Simulation summary

* ZnGa2GeO6 [R3, #146], temperature: 300, bands: hse06, carriers: electrons, doping: 19: strained cells' levels (r2SCAN, without spin-orbit coupling) electrons' deformation potential 10.5 eV
* CoGa2 [P4/mmm], double counting: fixed, kelvin: 600, wavelength: 555: r2SCAN+DMFT at 600 K with a fixed double counting, paramagnetic, from the conductivity under 0.5 eV plasma energy of the conductivity under 0.5 eV by DMFT 5.27 eV
* PtGeS [Pca21]: DFT (r2SCAN) shear modulus 86 GPa, Young's modulus 217 GPa
* LiAlTe2 [I-42d], temperature: 300: r2SCAN+rVV10 lattice thermal conductivity along c at 300 K by the Boltzmann equation in r2SCAN 7.51 W/(m K)
* beta-InSe: AMSET without the carriers' screening of phonons (r2SCAN's bands fitted to HSE06's, with spin-orbit coupling) mobility of holes at 600 K by AMSET 39 cm²/(V s), peak power factor with holes at 600 K by AMSET 7.9 μW/(cm K²), Seebeck coefficient with 10¹⁹ holes per cm³ at 600 K by AMSET 324 μV/K, peak figure of merit with holes at 600 K for an assumed lattice 0.39, mobility of holes at 600 K by AMSET along the second-best axis 10 cm²/(V s), rate at which polar phonons scatter holes in the pure crystal at 600 K 115.0 per ps
* Bi2O2(TeO3) [C2, #5]: r2SCAN+rVV10 volume 16 Å³/atom; vs measured: Bi2O2(TeO3) (Aem2): volume = 16.48 Å³/atom (diffraction)
* Mo8O15N [P-1, #2]: DFT (r2SCAN) volume 11 Å³/atom
* Zn4BeS5 [I-4m2, #119]: hybrid DFT (HSE06) (remark: without LO-TO splitting) highest zone-center phonon frequency 567 cm-1
* AgCd3 [Pm-3m, #221]: DFT (r2SCAN) root-mean-square Fermi velocity 14.04 10⁵ m/s, plasma frequency along a 9.03 eV, plasma frequency along b 9.03 eV, plasma frequency along c 9.03 eV
* LiAuGa2 [Fm-3m]: DFT (r2SCAN) root-mean-square Fermi velocity 11.76 10⁵ m/s, plasma frequency along a 7.34 eV, plasma frequency along b 7.34 eV, plasma frequency along c 7.34 eV
* Cu2ZnGaTe4 [I-42m, #121]: r2SCAN+rVV10 bulk modulus 58 GPa
* TlBa2Sr2V3O12 [I41/acd, #142], temperature: 300: DFT (r2SCAN) lattice thermal conductivity in r2SCAN at 300 K in the best direction 0.95 W/(m K), mean lattice thermal conductivity with one isotope of each element at 300 K by the Boltzmann equation in r2SCAN 0.94 W/(m K), share of the heat-carrying phonons' scattering that is by four-phonon collisions at 300 K by the Boltzmann equation in r2SCAN 10.8 %, free path beyond which half of the heat is carried at 300 K by the Boltzmann equation in r2SCAN 3.5 nm, lattice thermal conductivity along a at 300 K by the Boltzmann equation in r2SCAN 0.95 W/(m K), lattice thermal conductivity along b at 300 K by the Boltzmann equation in r2SCAN 0.95 W/(m K)